Task: estimate the PET-OMat-S (machine-learned potential) result for ZrTiVN4 (space group Cmc21).
Answer: energy of formation -1.35 eV/atom

Q: What does DFT-PBEsol give for tetragonal CaWO4 (space group #141)?
A: The calculated widest gap near the Fermi level is 4.401 eV and the calculated gap between filled and empty levels is 4.401 eV.

Q: What does TM give for a neutral carbon-site vacancy (next to 3 Ti and 3 V) in rhombohedral WTi2VC4 (space group #166) (32-atom supercell)?
A: The density of states within about 0.4 eV of the Fermi level is 0.389 states/eV per atom.

Task: estimate the r2SCAN+D3(BJ) result for monoclinic TiMo2S6 (space group #8).
Answer: calculated band gap 0.00 eV

Task: estimate the DFT-HSE06 result for the (100) surface of BaMgS2 (space group Pnma) (3.6 Å film).
Answer: electron affinity 2.06 eV

Task: estimate the DFT-r2SCAN result for a (100) slab of tetragonal BaPt4Si4 (space group #87) (d_slab = 16.9 Å).
Answer: density of states within about 0.2 eV of the Fermi level 0.291 states/eV per atom

Task: estimate the r2SCAN+SOC result for a neutral niobium-site vacancy (4-fold site) in orthorhombic Nb4SiC2 (space group #63) (42-atom supercell, referenced to the pure elements) (remark: doubtful: it includes the strain energy of another functional's geometry).
Answer: defect formation energy 4.29 eV

Task: estimate the DFT-HSE06 result for a (110) slab of monoclinic SrSbS2I (space group #11) (d_slab = 4.2 Å).
Answer: ionization energy 6.48 eV

Q: What does PET-MAD-S 1.6 (machine-learned potential) give for neutral hydrogen in an interstitial position in trigonal CsRbHgF6 (space group #156) (27-atom supercell, referenced to the pure elements)?
A: The defect formation energy is -3.09 eV.

Task: estimate the DFT-r2SCAN result for a neutral silicon-site vacancy in tetragonal Fe3Si (space group #123) (32-atom supercell).
Answer: density of states within about 0.4 eV of the Fermi level 0.721 states/eV per atom, spin polarisation near the Fermi level -27.17 %, net spin moment of the cell 53.19 μB and largest spin moment on one atom 2.596 μB

Q: What does DFT (LDA) give for arsenic incorporated on the germanium sublattice in tetragonal VWGeSi3 (space group #99) (1 of 4 replaced)?
A: The density of states within about 0.4 eV of the Fermi level is 0.309 states/eV per atom.

Task: estimate the DFT-PBEsol result for the (10-11) surface of FeRh4Si2 (space group R-3m) (6.9 Å film).
Answer: density of states within about 0.2 eV of the Fermi level 0.615 states/eV per atom, spin polarisation near the Fermi level -14.61 % and largest spin moment on one atom 3.017 μB

Task: estimate the DFT-PBEsol result for rock-salt LaN (space group Fm-3m).
Answer: shear modulus (Hill average) 68.86 GPa, Young's modulus (Hill average) 175.6 GPa, elastic constant C11 220.5 GPa, elastic constant C12 84.87 GPa, elastic constant C44 69.57 GPa and Poisson's ratio (Hill average) 0.275

Task: estimate the PBEsol+DMFT result for a (100) slab of orthorhombic Zr2Co2Al (space group #71) (d_slab = 4.0 Å).
Answer: largest lasting moment of a d shell in the paramagnet 0.081 μB, largest instantaneous moment of a d shell 1.417 μB and mass enhancement of the quasiparticles 1.128

Task: estimate the DFT-r2SCAN result for Ga substituting for In (site 2 of 3) in In5Se6 (space group C2/m) (1 in 15).
Answer: substitution energy 0.49 eV

Task: estimate the optB88-vdW result for the (010) surface of Ag2TeS2Se (space group Cmc21) (12.6 Å film).
Answer: electron affinity 4.37 eV

Task: estimate the DFT-r2SCAN result for a neutral calcium-site vacancy (9-fold site) in monoclinic Ca3Pt2Ge3 (space group #11) (32-atom supercell, referenced to the pure elements).
Answer: defect formation energy 2.94 eV

Q: What does r2SCAN+D3(BJ) give for UB2O6 (space group C2/c)?
A: The volume is 12.6 Å³/atom.
Experiment gives it a volume of 12.85 Å³/atom (diffraction).

Q: What does DFT-PBEsol give for a (010) slab of monoclinic Cu2GeO3 (space group #9) (d_slab = 5.3 Å)?
A: The surface energy is 0.68 J/m2.

Q: What does DFT-PBEsol give for hafnium incorporated on the vanadium sublattice in pyrochlore Y2V2O7 (1 of 8 replaced)?
A: The substitution energy is -3.21 eV.

Task: estimate the DFT-PBEsol result for orthorhombic Hf4PtAu7Al4 (space group #44) (middle dopant–dopant configuration) (remark: doubtful).
Answer: interaction energy of the pair (negative for attraction) 0.174 eV

Q: What does r2SCAN+rVV10 give for a (010) slab of orthorhombic YTaN2O (space group #26) (d_slab = 10.9 Å)?
A: The electron affinity is 2.85 eV.

Task: estimate the optPBE-vdW result for sulfur incorporated on the selenium sublattice (next to 2 Hf and 1 Te) in a sheet of HfTeSe4 (1 of 24 replaced).
Answer: electron affinity 4.76 eV

Task: estimate the HSE06+D3 result for monoclinic LiCdI3 (space group #12).
Answer: calculated band gap 3.63 eV

Task: estimate the SOGGA11 result for Y substituting for Ba in Ba2Au3SnSb4 (space group C222) (1 in 6) (remark: doubtful: it includes the strain energy of another functional's geometry).
Answer: substitution energy 0.93 eV

Q: What does DFT-r2SCAN give for orthorhombic IrSn (space group #63)?
A: The volume is 19.5 Å³/atom.
In experiments on IrSn (P63/mmc), the volume is 19.05 Å³/atom (diffraction).

Q: What does MVS give for the (010) surface of Au3Sb2 (space group Pbam) (4.2 Å film) (remark: doubtful)?
A: The work function is 4.73 eV.

Q: What does DFT (LDA) give for Y2Fe2Ga (space group P2/m)?
A: The calculated band gap is 0.00 eV.

Q: What does mBEEF give for monoclinic Hf4NbMoC4N2 (space group #5) (remark: doubtful: it includes the strain energy of another functional's geometry)?
A: The energy of mixing from Hf4NbMoN6 and Hf4NbMoC6 in the Amm2 structure is 0.036 meV/atom.

Task: estimate the DFT-PBEsol result for Mg substituting for Nb in Ba3SrNb2O9 (space group P-3m1) (1 in 4) (remark: doubtful: two programs disagree under PBEsol).
Answer: substitution energy 8.04 eV

Task: estimate the HSE12s+SOC result for a (110) slab of cubic PtGaGe (space group #216) (d_slab = 8.4 Å) (remark: doubtful).
Answer: density of states within about 0.2 eV of the Fermi level 0.467 states/eV per atom

Q: What does DFT-r2SCAN give for ZrTiNi2Ge4 (space group P4mm)?
A: The density of states within about 0.4 eV of the Fermi level is 0.655 states/eV per atom.